{"formula": "ordered Hg0.75Zn0.25Se0.25S0.5Te0.25", "sg": "Cm", "xc": "r2SCAN meta-GGA", "remark": "doubtful: the gap is so narrow that the bands may be crossed or inverted", "computed band-gap energy [eV]": 0.10}
{"formula": "Au6BSn2", "sg": "Fm-3m", "xc": "HSE06 hybrid DFT", "computed band-gap energy [eV]": 0.00}
{"formula": "ordered Ga0.875Al0.125", "sg": "P-6m2", "xc": "HISS+SOC", "computed band-gap energy [eV]": 0.00}
{"formula": "MgNaRbO2", "sg": "C2/c", "xc": "B3LYP", "computed band-gap energy [eV]": 4.51}
{"formula": "Ga2BP3", "sg": "Cmc2_1", "case": "uniaxial strain ∥ [010]: +1.5%, transverse dimensions constant", "xc": "HSE06 hybrid DFT", "computed band-gap energy [eV]": 1.73}
{"formula": "BaTaNO2", "sg": "P4mm", "xc": "HSE06 hybrid DFT", "remark": "doubtful: two programs disagree under PBEsol", "computed band-gap energy [eV]": 2.60, "expt.": "BaTaNO2 (cubic perovskite, Pm-3m): band gap = 1.8 eV (powder, diffuse reflectance)"}
{"formula": "TiSnO4", "sg": "I-4m2", "case": "+1.5% biaxial strain in the (001) plane", "xc": "M08-HX", "computed band-gap energy [eV]": 7.29}
{"formula": "1T-SnSe2", "sg": "P-3m1", "xc": "TASK", "computed band-gap energy [eV]": 1.35, "expt.": "band gap = 1.0 eV (CdI2 type (C6), indirect)"}